We ran r2SCAN+U on KLi2NpBr6 (space group R3) and found that its V/N is 30.5 A^3/atom.

We ran DFT (r2SCAN) on BaAg4Al (space group P-6m2) and found that its V/N is 22.5 A^3/atom.

We ran r2SCAN+rVV10 on La4ReBr5 (space group C2/m) and found that its V/N is 34.2 A^3/atom.

We ran DFT (r2SCAN) on TiPd2Au3 (space group P2_1/m) and found that its V/N is 16.2 A^3/atom.

We ran DFT (r2SCAN) on BaMgPd2Ga2 (space group P-3m1) and found that its V/N is 21.9 A^3/atom.

We ran DFT (r2SCAN) on Ca3MgPd3 (space group Cmcm) and found that its V/N is 23.0 A^3/atom.

We ran DFT (r2SCAN) on ScMg3Zr3 (space group P6_3/m) and found that its V/N is 22.8 A^3/atom.

When ZnAtO3(OH) (space group Cc) is calculated with DFT (r2SCAN), the V/N is 14.2 A^3/atom.

When RbHoSe2 (space group R-3m) is calculated with r2SCAN+rVV10, the V/N is 29.7 A^3/atom. In experiments on it, the volume is 29.92 Å³/atom (273 K, diffraction).

When Mg17MnAl11 (space group Cm) is calculated with DFT (r2SCAN), the V/N is 19.6 A^3/atom.

When CuZn3Al12 (space group P4/mmm) is calculated with DFT (r2SCAN), the V/N is 15.4 A^3/atom.

When Sc5Sb2 (space group Cmcm) is calculated with DFT (r2SCAN), the V/N is 23.5 A^3/atom.

We ran r2SCAN+rVV10 on CuN4H12I4 (space group C2/m) and found that its V/N is 14.9 A^3/atom.

We ran DFT (r2SCAN) on TbMn2Si2 (space group I4/mmm) and found that its V/N is 16.6 A^3/atom.

When Ir3ZnB2 (space group Pmma) is calculated with DFT (r2SCAN), the V/N is 11.8 A^3/atom.

We ran r2SCAN+U on K3FeTa2O9 (space group P-3m1) and found that its V/N is 12.8 A^3/atom.

When Tl3InNp2Se6 (space group C2/m) is calculated with r2SCAN+rVV10, the V/N is 29.2 A^3/atom.

We ran DFT (r2SCAN) on YTi2TaO8 (space group C2/m) and found that its V/N is 11.9 A^3/atom.

We ran DFT (r2SCAN) on La3In2Al4 (space group C2/m) and found that its V/N is 27.0 A^3/atom.

We ran r2SCAN+rVV10 on CsBaUSe4 (space group Cmcm) and found that its V/N is 35.4 A^3/atom.

When Mg2Au4AlSn (space group R-3m) is calculated with DFT (r2SCAN), the V/N is 18.1 A^3/atom.

When SrMgSi2P4 (space group I-4) is calculated with DFT (r2SCAN), the V/N is 21.7 A^3/atom.

We ran r2SCAN+rVV10 on LaBiO2Br2 (space group P4mm) and found that its V/N is 20.9 A^3/atom.

We ran DFT (r2SCAN) on YNiGeSi (space group Cmcm) and found that its V/N is 16.8 A^3/atom.

When Co2Te3O7(SeO3) (space group Pnma) is calculated with r2SCAN+U, the V/N is 14.5 A^3/atom.

When KSrAs (space group Pnma) is calculated with r2SCAN+rVV10, the V/N is 33.4 A^3/atom.

When SrSn2O3 (space group Pcca) is calculated with r2SCAN+rVV10, the V/N is 22.4 A^3/atom.

When CsTl5O8 (space group C2/m) is calculated with DFT (r2SCAN), the V/N is 16.6 A^3/atom.

When Ca2Ag4Zn3Ga (space group P-4m2) is calculated with DFT (r2SCAN), the V/N is 20.3 A^3/atom.

When Ho2O2(CN2) (space group P-3m1) is calculated with DFT (r2SCAN), the V/N is 13.6 A^3/atom.

When Mo3P2 (space group Pnma) is calculated with DFT (r2SCAN), the V/N is 14.3 A^3/atom.

We ran DFT (r2SCAN) on Nd4Cu2O7 (space group C2/m) and found that its V/N is 14.8 A^3/atom.